[PBEsol] orthorhombic Ba2Sr3Pd (No. 71), -1.6% biaxial strain in the (001) plane: lowest zone-center optical phonon frequency (negative if imaginary) = 30.03 1/cm
[r²SCAN] orthorhombic La2PdIrAl4 (No. 38): density of states within about 0.2 eV of the Fermi energy = 0.691 states/eV per atom
[PBEsol] BeZnSe2 (Pna21), at 1.5 GPa: lowest zone-center optical phonon frequency (negative if imaginary) = 64.68 1/cm, relative permittivity ε_r (electronic contribution, averaged over directions) = 6.694, directionally averaged long-wavelength refractive index = 2.587
[PBEsol] CsTaAs2 (I-42d): lowest zone-center optical phonon frequency (negative if imaginary) = -27.29 1/cm
[PBEsol] hexagonal LiO (P63/mmc) (remark: without LO-TO splitting): ω_max(Γ) = 825 1/cm; vs experiment: highest zone-centre phonon = 790 cm⁻¹ (powder, Raman)
[PET-OMAD-S (machine-learned potential)] hexagonal RbScO2 (No. 194), at 3 GPa: V/N = 13.9 A^3/atom; vs experiment: RbScO2 (P63/mmc) at ambient pressure: volume = 14.63 Å³/atom (diffraction)
[MS0] monoclinic Mg3Zn2Se5 (No. 12): hole conductivity effective mass (directional harmonic mean) = 0.419 m0
[PBEsol] orthorhombic BaCaV2Ni2Sb4 (No. 21): density of states within about 0.4 eV of the Fermi energy = 0.678 states/eV per atom, spin polarisation near the Fermi level = 32.50 %, Hill shear modulus = 19.86 GPa, VRH-averaged elastic modulus E = 53.47 GPa, max. Γ phonon freq. (computed cell) = 280.8 1/cm, maximum site-projected spin moment = 1.353 Bohr magnetons
[rVV10] trigonal NiNbTe (No. 156), on the lattice of NiSbTe: lowest zone-center optical phonon frequency (negative if imaginary) = 109.3 1/cm
[CAM-B3LYP] CdHg2SnTe4 (I-4), on the lattice of CdHg2ZnTe4: theoretical bandgap energy = 2.94 eV
[PBEsol] RbCdCl3 (P63/mmc): V/N = 28.3 A^3/atom; vs experiment: RbCdCl3 (Pnma): volume = 26.90 Å³/atom (diffraction)
[HSE06] tetragonal YCoAl5 (No. 123): V/N = 17.0 A^3/atom
[HISS] tetragonal Rb2CrBr4 (No. 139): V/N = 35.0 A^3/atom
[LDA] hexagonal WTi2C2Si (No. 194): density of states within about 0.4 eV of the Fermi energy = 0.482 states/eV per atom
[OFR2] tetragonal Ag3Sc2Au2Zn (No. 115) (remark: doubtful: it includes the strain energy of another functional's geometry): ΔE_f = -0.40 eV/atom
[HSE06] AgInSn2 (P4/mmm) (remark: without LO-TO splitting): ω_max(Γ) = 104 1/cm
[HSE06] triclinic AlIn3P2AsSb (No. 1), -1% uniaxial strain along [010]: theoretical minimum direct energy gap = 1.223 eV, E_strain = 0.512 meV atom⁻¹, σ (uniaxial, tension positive) = -0.601 GPa
[B3LYP] Ba2In2O5 (Ima2), +2.4% uniaxial strain along [100]: theoretical minimum direct energy gap = 2.441 eV; vs experiment: Ba2In2O5 (Ima2): optical gap = 2.94 eV (at an unstated temperature, by diffuse reflectance spectroscopy, on a polycrystal)
[PBEsol] BaSr2In (I4/mmm) (remark: without LO-TO splitting): ω_max(Γ) = 107 1/cm
[LDA] monoclinic BiInS3 (No. 11): V/N = 24.0 A^3/atom
[PBEsol+SOC] cubic Fr2MoCuI6 (No. 225), at 1 GPa (remark: not the ground state): magnetic moment per atom = 0.30 μ_B/atom
[HSE06] cubic Rb2LiMoF6 (No. 225), on the lattice of K2LiMoF6: magnetic moment per atom = 0.30 μ_B/atom
[vdW-DF-cx] tetragonal Y2ZnIn (No. 123), +2.4% uniaxial strain along [001]: lowest zone-center optical phonon frequency (negative if imaginary) = 99.59 1/cm
[HSE06] cubic Ni3In (No. 221): magnetic moment per atom = 0.37 μ_B/atom
[r²SCAN] tetragonal Rb3AuI2 (No. 139) (remark: without LO-TO splitting): ω_max(Γ) = 85 1/cm
[PET-OMat-S (machine-learned potential)] trigonal LuAl2Si2 (No. 164), +0.8% biaxial strain in the (0001) plane (remark: without LO-TO splitting): ω_max(Γ) = 361 1/cm
[LDA] orthorhombic Zn3Te2Se (No. 71): density of states within about 0.2 eV of the Fermi energy = 0.396 states/eV per atom
[r2SCAN+SOC] hexagonal Nb3Mo3Ge2Si (No. 189): density of states within about 0.2 eV of the Fermi energy = 0.361 states/eV per atom
[PET-OMAD-S (machine-learned potential)] hexagonal Hf3CN2 (No. 189): lowest zone-center optical phonon frequency (negative if imaginary) = 64.31 1/cm
[MACE-MPA-0 (machine-learned potential)] tetragonal TaPd2Pt (No. 123): incompressibility = 207 GPa
[r²SCAN] orthorhombic Ca4NSbTe (No. 63): ΔE_f = -1.45 eV/atom
[HSE06] rutile vanadium(IV) oxide, at 4.5 GPa: lowest zone-center optical phonon frequency (negative if imaginary) = -187.3 1/cm